With r²SCAN+U, we obtain for triclinic NiO₁₀U₃ (space group P-1) a maximum phonon frequency of 901 1/cm, a highest zone-center longitudinal optical phonon frequency of 901 1/cm, a phonon band centre of 323 1/cm, a Debye characteristic temperature from the first moment of the phonon spectrum of 619 K, a width of the largest phonon bandgap of 0 1/cm and a zero-point energy (ZPE) of 60.0 meV/atom.
With DFT (r2SCAN), we obtain for rock-salt CsF a maximum phonon frequency of 238 1/cm, a highest zone-center longitudinal optical phonon frequency of 238 1/cm, a phonon band centre of 105 1/cm, a Debye characteristic temperature from the first moment of the phonon spectrum of 202 K, a width of the largest phonon bandgap of 33 1/cm and a zero-point energy (ZPE) of 19.6 meV/atom. In the lab, CsF (Fm-3m) shows a zone-centre LO phonon of 245 cm⁻¹ (rock salt) and a Debye temperature of 245 K.
Calculations on CdZnSe2 (space group Pmn21) with r²SCAN+rVV10 yield a maximum phonon frequency of 237 1/cm, a highest zone-center longitudinal optical phonon frequency of 237 1/cm, a phonon band centre of 138 1/cm, a Debye characteristic temperature from the first moment of the phonon spectrum of 265 K, a width of the largest phonon bandgap of 0 1/cm and a zero-point energy (ZPE) of 25.7 meV/atom.
With r²SCAN+rVV10, we obtain for claudetite (As₂O₃) a maximum phonon frequency of 857 1/cm, a highest zone-center longitudinal optical phonon frequency of 857 1/cm, a phonon band centre of 355 1/cm, a Debye characteristic temperature from the first moment of the phonon spectrum of 682 K, a width of the largest phonon bandgap of 93 1/cm and a zero-point energy (ZPE) of 66.1 meV/atom. Experimentally, As2O3 (phase not stated) has a Debye temperature of 140 K (calorimetric).
With r²SCAN+U, we obtain for monoclinic B₂Mg₃MnO₈ (space group C2/m) a maximum phonon frequency of 1558 1/cm, a highest zone-center longitudinal optical phonon frequency of 1502 1/cm, a phonon band centre of 518 1/cm, a Debye characteristic temperature from the first moment of the phonon spectrum of 994 K, a width of the largest phonon bandgap of 178 1/cm and a zero-point energy (ZPE) of 96.4 meV/atom.
Calculations on BaCa2Bi2O7 (space group I4/mmm) with DFT (r2SCAN) (remark: has imaginary modes; may be too low, without LO-TO splitting) yield a maximum phonon frequency of 521 1/cm.
With r²SCAN+rVV10, we obtain for trigonal FRhSe (space group P3m1) a maximum phonon frequency of 376 1/cm, a highest zone-center longitudinal optical phonon frequency of 365 1/cm, a phonon band centre of 216 1/cm, a Debye characteristic temperature from the first moment of the phonon spectrum of 414 K, a width of the largest phonon bandgap of 22 1/cm and a zero-point energy (ZPE) of 40.1 meV/atom.
With DFT (r2SCAN), we obtain for K2BaTa2O7 (space group I4/mmm) a maximum phonon frequency of 881 1/cm, a highest zone-center longitudinal optical phonon frequency of 828 1/cm, a phonon band centre of 301 1/cm, a Debye characteristic temperature from the first moment of the phonon spectrum of 577 K, a width of the largest phonon bandgap of 31 1/cm and a zero-point energy (ZPE) of 55.9 meV/atom.
With r²SCAN+U, we obtain for monoclinic Ca₂O₆WZr (space group P2₁/c) a maximum phonon frequency of 778 1/cm, a phonon band centre of 327 1/cm, a Debye characteristic temperature from the first moment of the phonon spectrum of 627 K, a width of the largest phonon bandgap of 75 1/cm, a zero-point energy (ZPE) of 60.7 meV/atom and a specific heat at constant volume at 298 K of 0.441 kJ/(kg K).
With r²SCAN+rVV10, we obtain for CdI2-type HfS₂ a maximum phonon frequency of 341 1/cm, a phonon band centre of 214 1/cm, a Debye characteristic temperature from the first moment of the phonon spectrum of 411 K, a width of the largest phonon bandgap of 0 1/cm, a zero-point energy (ZPE) of 39.9 meV/atom and a specific heat at constant volume at 298 K of 0.278 kJ/(kg K).
With DFT (r2SCAN), we obtain for rhombohedral Au₂Sr₃ (space group R-3) a maximum phonon frequency of 134 1/cm, a phonon band centre of 76 1/cm, a Debye characteristic temperature from the first moment of the phonon spectrum of 146 K, a width of the largest phonon bandgap of 0 1/cm, a zero-point energy (ZPE) of 14.2 meV/atom and a specific heat at constant volume at 298 K of 0.187 kJ/(kg K).
Calculations on cubic CdMn₇O₁₂ with r²SCAN+U (remark: may be too low, without LO-TO splitting) yield a maximum phonon frequency of 593 1/cm.
With DFT (r2SCAN), we obtain for orthorhombic CaO₃Sn (space group Cmcm) a maximum phonon frequency of 725 1/cm, a highest zone-center longitudinal optical phonon frequency of 725 1/cm, a phonon band centre of 345 1/cm, a Debye characteristic temperature from the first moment of the phonon spectrum of 662 K, a width of the largest phonon bandgap of 0 1/cm and a zero-point energy (ZPE) of 64.1 meV/atom.
With DFT (r2SCAN), we obtain for SrCaCoN2 (space group C2/m) a maximum phonon frequency of 683 1/cm, a highest zone-center longitudinal optical phonon frequency of 682 1/cm, a phonon band centre of 279 1/cm, a Debye characteristic temperature from the first moment of the phonon spectrum of 536 K, a width of the largest phonon bandgap of 114 1/cm and a zero-point energy (ZPE) of 51.9 meV/atom.
Calculations on cubic S₄Se₄SiV₄ (space group F-43m) with DFT (r2SCAN) (remark: may be too low, without LO-TO splitting) yield a maximum phonon frequency of 438 1/cm.
Calculations on tetragonal Co₄Nb₄Si₇ (space group I4/mmm) with DFT (r2SCAN) yield a maximum phonon frequency of 470 1/cm, a phonon band centre of 270 1/cm, a Debye characteristic temperature from the first moment of the phonon spectrum of 517 K, a width of the largest phonon bandgap of 0 1/cm, a zero-point energy (ZPE) of 50.1 meV/atom and a specific heat at constant volume at 298 K of 0.400 kJ/(kg K).
Calculations on CaMn2As2 (space group P-3m1) with DFT (r2SCAN) yield a maximum phonon frequency of 261 1/cm, a highest zone-center longitudinal optical phonon frequency of 261 1/cm, a phonon band centre of 163 1/cm, a Debye characteristic temperature from the first moment of the phonon spectrum of 313 K, a width of the largest phonon bandgap of 0 1/cm and a zero-point energy (ZPE) of 30.3 meV/atom. Measurements on it find a Debye temperature of 297 K (trigonal CaAl2Si2-type, single crystal, calorimetric, heat capacity).
With DFT (r2SCAN), we obtain for CaWO4 (space group P2/c) a maximum phonon frequency of 926 1/cm, a highest zone-center longitudinal optical phonon frequency of 926 1/cm, a phonon band centre of 377 1/cm, a Debye characteristic temperature from the first moment of the phonon spectrum of 724 K, a width of the largest phonon bandgap of 34 1/cm and a zero-point energy (ZPE) of 70.2 meV/atom. In experiments on CaWO4 (tetragonal, I41/a), the Debye temperature is 349.5 K (293 K, from elastic constants, Hill average of measured adiabatic single-crystal elastic constants).
Calculations on orthorhombic BaS₄Sc₂ (space group Pnma) with DFT (r2SCAN) yield a maximum phonon frequency of 379 1/cm, a highest zone-center longitudinal optical phonon frequency of 379 1/cm, a phonon band centre of 202 1/cm, a Debye characteristic temperature from the first moment of the phonon spectrum of 387 K, a width of the largest phonon bandgap of 0 1/cm and a zero-point energy (ZPE) of 37.5 meV/atom.
Calculations on antiperovskite CInTi₃ with DFT (r2SCAN) yield a maximum phonon frequency of 640 1/cm, a phonon band centre of 280 1/cm, a Debye characteristic temperature from the first moment of the phonon spectrum of 537 K, a width of the largest phonon bandgap of 207 1/cm, a zero-point energy (ZPE) of 52.1 meV/atom and a specific heat at constant volume at 298 K of 0.387 kJ/(kg K).
Calculations on BaNb2N4 (space group Cc) with DFT (r2SCAN) yield a maximum phonon frequency of 927 1/cm, a phonon band centre of 362 1/cm, a Debye characteristic temperature from the first moment of the phonon spectrum of 694 K, a width of the largest phonon bandgap of 120 1/cm, a zero-point energy (ZPE) of 67.3 meV/atom and a specific heat at constant volume at 298 K of 0.346 kJ/(kg K).
With r²SCAN+U, we obtain for trigonal CoMnO₆W (space group P-31c) a maximum phonon frequency of 807 1/cm, a phonon band centre of 397 1/cm, a Debye characteristic temperature from the first moment of the phonon spectrum of 761 K, a width of the largest phonon bandgap of 79 1/cm, a zero-point energy (ZPE) of 73.8 meV/atom and a specific heat at constant volume at 298 K of 0.414 kJ/(kg K).
With DFT (r2SCAN), we obtain for monoclinic O₄ScV (space group P2/c) a maximum phonon frequency of 924 1/cm, a highest zone-center longitudinal optical phonon frequency of 913 1/cm, a phonon band centre of 401 1/cm, a Debye characteristic temperature from the first moment of the phonon spectrum of 769 K, a width of the largest phonon bandgap of 0 1/cm and a zero-point energy (ZPE) of 74.5 meV/atom.
With DFT (r2SCAN), we obtain for orthorhombic GaHfZr (space group Fmmm) a maximum phonon frequency of 230 1/cm, a phonon band centre of 141 1/cm, a Debye characteristic temperature from the first moment of the phonon spectrum of 271 K, a width of the largest phonon bandgap of 0 1/cm, a zero-point energy (ZPE) of 26.3 meV/atom and a specific heat at constant volume at 298 K of 0.211 kJ/(kg K).